First-principles data

According to r2SCAN, Pb5Se3Te2 (C2/m) (-2.4% biaxial strain in the (0001) plane) has a cell parameter a of 7.559 angstrom, a lattice parameter b of 4.361 angstrom, a lattice parameter c of 18.86 angstrom, a ρ of 8.238 g/cc, a mean distance to the closest neighbouring atom of 3.121 angstrom and a shortest bond length from Te to its first coordination sphere of 3.217 angstrom.
At the PBEsol level, In2Ga2SeTe3 (Pmm2, orthorhombic) (under an applied pressure of 3 GPa) shows a cell parameter a of 4.078 angstrom, a lattice parameter b of 5.858 angstrom, a lattice parameter c of 8.233 angstrom, a ρ of 7.015 g/cc, a mean distance to the closest neighbouring atom of 2.833 angstrom and a shortest bond length from Ga to its first coordination sphere of 2.748 angstrom.
At the PBEsol level, SmCo2Ge2 (I4/mmm, tetragonal) shows a cell parameter a of 3.934 angstrom, a lattice parameter c of 10.25 angstrom, a ρ of 8.654 g/cc, a mean distance to the closest neighbouring atom of 2.467 angstrom, a shortest bond length from Co to its first coordination sphere of 2.311 angstrom and a distance from Co to its farthest first-shell neighbor of 2.311 angstrom. Measurements on SmCo2Ge2 (I4/mmm) find a = 4.016, c = 10.133 Å (CeAl2Ga2 type).
According to PBE, NaLiVO2 (Cm) (+0.75% uniaxial strain along [010]) has a cell parameter a of 5.167 angstrom, a lattice parameter b of 2.979 angstrom, a lattice parameter c of 8.165 angstrom, a ρ of 2.983 g/cc, a mean distance to the closest neighbouring atom of 2.076 angstrom and a shortest bond length from Li to its first coordination sphere of 1.978 angstrom.
According to PBEsol, a two-dimensional structure of NiClI has a cell parameter a of 3.661 angstrom, a mean distance to the closest neighbouring atom of 2.496 angstrom and a thickness d from the bottommost to the topmost atom of 2.765 angstrom.
According to PBE+D3(BJ), ZrCl4 (zirconium tetrachloride) (P2/c, monoclinic) (+1.5% (010) biaxial strain) has a cell parameter a of 6.420 angstrom, a lattice parameter b of 7.330 angstrom, a lattice parameter c of 6.301 angstrom, a ρ of 2.755 g/cc, a mean distance to the closest neighbouring atom of 2.399 angstrom and a shortest bond length from Cl to its first coordination sphere of 2.327 angstrom. Measurements on ZrCl4 (P2/c) find a = 6.361, b = 7.407, c = 6.256 Å (X-ray diffraction, on the paper's own axes). Measurements on unstrained ZrCl4 (P2/c) find a density of 2.8 g/cm³ (298 K).
According to PBE, PbSi5C6 (P3m1, trigonal) (-3.6% (0001) biaxial strain) has a cell parameter a of 3.080 angstrom, a lattice parameter c of 16.04 angstrom, a ρ of 5.289 g/cc, a mean distance to the closest neighbouring atom of 1.899 angstrom, a shortest bond length from Pb to its first coordination sphere of 2.128 angstrom and a distance from Pb to its farthest first-shell neighbor of 2.301 angstrom.
According to PBE, rhombohedral potassium niobate (+1% (0001) biaxial strain) has a cell parameter a of 5.785 angstrom, a lattice parameter c of 7.028 angstrom, a ρ of 4.402 g/cc, a mean distance to the closest neighbouring atom of 2.058 angstrom, a shortest bond length from O to its first coordination sphere of 1.878 angstrom and a distance from O to its farthest first-shell neighbor of 1.878 angstrom. Experimentally, unstrained KNbO3 (Amm2) has a density of 4.64 g/cm³ (298 K).
According to PBE, fcc platinum has a cell parameter a of 3.964 angstrom, a ρ of 20.80 g/cc and a mean distance to the closest neighbouring atom of 2.803 angstrom. In the lab, it shows a = 3.92 Å (cubic) and a density of 21.46 g/cm³ (fcc, 298 K, X-ray density).
At the PBEsol level, In2AlAs3 (P3m1, trigonal) (-1.2% axial strain in the [11-20] direction) shows a cell parameter a of 4.205 angstrom, a lattice parameter c of 10.32 angstrom, a ρ of 5.100 g/cc, a mean distance to the closest neighbouring atom of 2.535 angstrom, a shortest bond length from In to its first coordination sphere of 2.594 angstrom and a distance from In to its farthest first-shell neighbor of 2.637 angstrom.
At the PBEsol level, Cr2AlAs (P21, monoclinic) (+1.5% (100) biaxial strain) shows a cell parameter a of 4.611 angstrom, a lattice parameter b of 4.786 angstrom, a lattice parameter c of 4.822 angstrom, a ρ of 6.432 g/cc, a mean distance to the closest neighbouring atom of 2.390 angstrom and a shortest bond length from Al to its first coordination sphere of 2.480 angstrom.
At the PBEsol level, wurtzite MnO (P63mc) (spins ferromagnetic) shows a cell parameter a of 3.400 angstrom, a lattice parameter c of 5.311 angstrom, a ρ of 4.431 g/cc and a mean distance to the closest neighbouring atom of 2.049 angstrom. In the lab, MnO (P63mc) shows a = 3.372, c = 5.386 Å (diffraction). In the lab, MnO (rocksalt, Fm-3m) shows a density of 5.45 g/cm³.